A neutral B vacancy in CsBe2BO3F2 in R32 (36-atom cell) was studied in PBE, where its mean radial shift ⟨Δr⟩ of the defect's first neighbours (negative if inward) equals 0.130 Å and its largest host-atom relaxation distance equals 0.130 Å.

Sb substituting for Nb in Nb2CN in P-6m2 (25% Sb) was studied in PBE, where its density of states within about 0.4 eV of the Fermi energy equals 0.442 states/eV per atom.

A (10-10)-oriented film of Pb1 Sc2 (film thickness ~9 Å) was studied in PBE, where its density of states within about 0.2 eV of the Fermi energy equals 1.639 states/eV per atom.

As measured, KF (Fm-3m) has an ionisation energy of 10.44 eV (photoelectric threshold). Within PBE, the (001) surface of KF in Fm-3m (8.1 Å film) is found to have an E_vac − E_VBM of 6.0 eV.

Within optB88-vdW, the (11-20) surface of RbLaS2 in R-3m (8.5 Å film) is found to have a specific surface energy of 0.8 J m-2.

As measured, undoped C (diamond, Fd-3m) has a band gap of 5.5 eV. A neutral native C interstitial in rhombohedral graphite (carbon) (simulation box of 32 atoms) was studied in rVV10, where its calculated largest gap near E_F equals 0.756 eV and its calculated gap between the highest occupied and lowest unoccupied levels equals 0.000 eV.

Within PBEsol, the (100) surface of Fe2 Ni3 in C2/m (film 10.7 angstroms in thickness) is found to have a specific surface energy of 2.7 J m-2.

The (10-10) surface of 6H-zinc sulphide (film 7.7 angstroms in thickness) was studied in PET-OMAD-S (machine-learned potential), where its specific surface energy equals 0.9 J m-2.